DFT (PBEsol) gives SnSiC$_2$ in No. 156 (-2.25% biaxial strain in the (0001) plane) (remark: without LO-TO splitting) a highest zone-center phonon of 818 cm⁻¹.
SevenNet-0 (machine-learned potential) predicts that Mg$_3$ZnS$_4$ in No. 221 has a volume of 17.6 Å³ per atom.
DFT (r2SCAN) predicts that an atomically thin sheet of NbSeI$_2$ has an electron affinity of 4.57 eV.
PBE+D3(BJ) predicts that Al$_8$Te$_2$Se$_5$S in No. 6 has a hole mass (harmonic mean over directions) of 0.411 m_e.
Tersoff (force field) gives Si$_3$C in No. 160 (-2% uniaxial strain along [0001]) (remark: without LO-TO splitting) a highest zone-center phonon of 892 cm⁻¹.
PBE+D3(BJ) predicts that Bi$_3$Te$_2$Se in No. 156 (-0.5% biaxial strain in the (0001) plane) has an energy relative to the unstrained cell of 0.324 meV/atom and a mean in-plane stress, positive in tension of -0.333 GPa.
rVV10 predicts that a sheet of TiMoSe2Te2 (remark: doubtful) has a work function of 4.95 eV.
DFT (PBE) predicts that NbTaAl$_6$ in No. 12 (+1% biaxial strain in the (001) plane) has a density of states within about 0.2 eV of the Fermi level of 0.145 states/eV per atom, an energy relative to the unstrained cell of 2.623 meV/atom and a mean in-plane stress, positive in tension of 2.671 GPa.
HSE06@PBE gives gamma-P$_3$N$_5$ (-1.2% uniaxial strain along [001]) a calculated band gap of 4.17 eV. Measurements on P3N5 (amorphous) find an optical gap of 5.1 eV (film, approximate value).
DFT (PBE) gives Cr$_2$F$_5$ in No. 15 a largest spin moment on one atom of 3.646 μB. Experiment gives it an ordered moment of 3.59 μB (for Cr, 2 K, neutron powder diffraction).
DFT (LDA) predicts that Al$_3$P$_2$As in No. 156 (+0.75% uniaxial strain along [0001]) has a calculated band gap of 1.25 eV.
PET-MAD-S 1.6 (machine-learned potential) predicts that Sn3GeSi2N8 in Pm (-1% biaxial strain in the (001) plane) has a volume of 13.5 Å³ per atom.